[r²SCAN+SOC] (1 1 0) PtLa surface (space group No. 225), film 16.8 angstroms in thickness: calculated electronic band gap = 0.00 eV [lab value: bulk PtLa (Cmcm): band gap = 0 eV (a metal, no gap)]
[HSE06 hybrid DFT] (0 1 0) PtSbAs surface (space group No. 14), film 9.4 angstroms in thickness: calculated electronic band gap = 0.00 eV
[HSE12s+SOC] LaTlSeTe (space group R3m): calculated electronic band gap = 1.67 eV
[HSE06 hybrid DFT] Ru2WSi, slab model of the (110) surface, thickness: approx. 8 Å, indexing: ordered cell, substitution: Ni for outermost Ru: calculated electronic band gap = 0.00 eV
[HSE06 hybrid DFT] (0 0 1) MoTi2 surface (space group No. 139), film 4.7 angstroms in thickness: calculated electronic band gap = 0.00 eV
[r2SCAN meta-GGA] (11-20) YH2Cl surface (space group No. 191), film 3.8 angstroms in thickness: calculated electronic band gap = 3.25 eV
[HSE06 hybrid DFT] gallium mononitride, slab model of the (110) surface, ca. 8 Å thick, outermost gallium exchanged for aluminum (remark: doubtful): calculated electronic band gap = 0.96 eV
[PBEsol+DMFT] PdCo (space group No. 187): calculated electronic band gap = 0.00 eV [lab value: Pd0.5Co0.5 (alloy): band gap = 0 eV (metallic, no gap)]
[rVV10] VMoTe4 (space group No. 8), freestanding sheet, 2-layer: calculated electronic band gap = 0.00 eV
[HSE06 hybrid DFT] (0 1 0) Zn5RhY6 surface (space group No. 65), film 14.8 angstroms in thickness: calculated electronic band gap = 0.00 eV
[r2SCAN meta-GGA] La3Rh2PtSn3 (space group P-62m), (10-10) surface, 6.5 Å film: calculated electronic band gap = 0.00 eV
[HSE06 hybrid DFT] Ta4WCrZr2C8 (space group No. 2): calculated electronic band gap = 0.00 eV
[AM05] (1 0 0) niobium tetratelluride surface (space group No. 124), film 6.5 angstroms in thickness: calculated electronic band gap = 0.00 eV [lab value: bulk NbTe4 (P4/mcc): band gap = 0 eV (metallic, no gap)]
[DFT (PBEsol)] Si2CGe (space group C2): calculated electronic band gap = 0.00 eV
[BEEF-vdW] (1 1 0) Co5GeSi4 surface (space group No. 83), film 18.1 angstroms in thickness: calculated electronic band gap = 0.00 eV
[HSE06 hybrid DFT] (10-10) Mg2SeTe surface (space group No. 166), film 10.4 angstroms in thickness: calculated electronic band gap = 1.02 eV
[HISS] PdRhScMg, slab model of the (110) surface, ca. 11 Å thick, outermost magnesium exchanged for silver: calculated electronic band gap = 0.00 eV
[BEEF-vdW] Be2RaP2 (space group No. 139): calculated electronic band gap = 0.49 eV
[HSE06 hybrid DFT] MgYPt2Si2 (space group P-3m1), (11-20) surface, 10.5 Å film: calculated electronic band gap = 0.00 eV
[HSE06 hybrid DFT] BiSc6Se3 (space group No. 11): calculated electronic band gap = 0.00 eV
[HISS] (1 1 0) Cu3CoSc4 surface (space group No. 123), film 6.7 angstroms in thickness: calculated electronic band gap = 0.00 eV
[DFT-LDA] (1 1 0) full-Heusler SnNi2Nb surface, film 13.0 angstroms in thickness: calculated electronic band gap = 0.00 eV [lab value: bulk SnNi2Nb (Fm-3m): band gap = 0 eV (a metal, no gap)]
[DFT (PBEsol)] (0 1 0) Rh2O3(II)-type diindium trioxide surface, film 8.3 angstroms in thickness: calculated electronic band gap = 0.38 eV [lab value: bulk In2O3 (cubic bixbyite, Ia-3): band gap = 2.9 eV (indirect)]
[HISS] (0 0 1) gadolinium sesquitelluride surface (space group No. 62), film 11.6 angstroms in thickness: calculated electronic band gap = 0.81 eV
[vdW-DF3-opt2] Sc4CP2 (space group No. 55): calculated electronic band gap = 0.00 eV
[HSE06 hybrid DFT] Lu2S2Te (space group No. 71): calculated electronic band gap = 2.47 eV
[HSE06 hybrid DFT] ZnMg3Hg2Be6Te12 (space group No. 8): calculated electronic band gap = 1.64 eV
[HSE06 hybrid DFT] Cu2AgMg, slab model of the (100) surface, approximately 10 Å in thickness, {110}-oriented with respect to the parent tetragonal axes: calculated electronic band gap = 0.00 eV
[DFT-LDA] Ni3IrCo2GeSi5 (space group No. 25): calculated electronic band gap = 0.00 eV
[r2SCAN meta-GGA] (1 1 0) GaIrRuCr surface (space group No. 216), film 6.3 angstroms in thickness (remark: not the ground state; doubtful): calculated electronic band gap = 0.00 eV
[r²SCAN+D3(BJ)-ATM] (0 1 0) AgRb2Cl7 surface (space group No. 12), film 13.7 angstroms in thickness: calculated electronic band gap = 0.86 eV
[HSEsol] DyAl (space group Pm-3m), (110) surface, 5.0 Å film: calculated electronic band gap = 0.00 eV